Simulation summary

When the (110) surface of zinc-blende HgSe (F-43m) (4.3 Å film) is calculated with SCAN, the calculated E_gap is 1.25 eV. Experimentally, bulk HgSe (F-43m) has a band gap of 0.0 eV (zero-gap material).

We ran PBE+D3(BJ) on monoclinic antimony tribromide (No. 12) and found that its calculated E_gap is 2.18 eV.

We ran HSEsol on zinc blende cadmium selenide (No. 216) and found that its calculated E_gap is 1.32 eV. As measured, CdSe (F-43m) has a band gap of 1.7 eV (sphalerite, 300 K, direct).

When a (0 0 1)-oriented tetragonal AuHf2 surface (No. 139) (5.8 Å slab) is calculated with LDA, the calculated E_gap is 0.00 eV.

When the (0 1 0) surface plane of nisbite (nickel diantimonide) (6.3 Å slab) is calculated with r2SCAN+rVV10, the calculated E_gap is 0.00 eV.

When cubic strontium hafnate (No. 221) is calculated with vdW-DF-C09, the calculated E_gap is 3.67 eV. Measurements on it find a band gap of 6.1 eV (cubic perovskite).

When hexagonal C2GaNb (No. 186) is calculated with HSE06@PBE, the calculated E_gap is 1.11 eV.

We ran PBE on a (0 0 1)-oriented baddeleyite-type NNbO surface (No. 14) (7.6 Å slab) and found that its calculated E_gap is 1.67 eV. As measured, NNbO (P21/c) has a band gap of 2.1 eV (film).

When a film, in (10-10) orientation, of zirconium monogermanide (approximately 10 Å thick, with Al on the outermost Ge sites) is calculated with rev-vdW-DF2, the calculated E_gap is 0.00 eV.

We ran PBE0 on Cd2TeSe (P-4m2) and found that its calculated E_gap is 1.79 eV.

When ilmenite-type ZnTiO3 (R-3) is calculated with PBE+U, the calculated E_gap is 3.40 eV. As measured, it has a band gap of 3.06 eV.

When monoclinic LiNb2O5 (No. 10) is calculated with PBEsol, the calculated E_gap is 0.00 eV.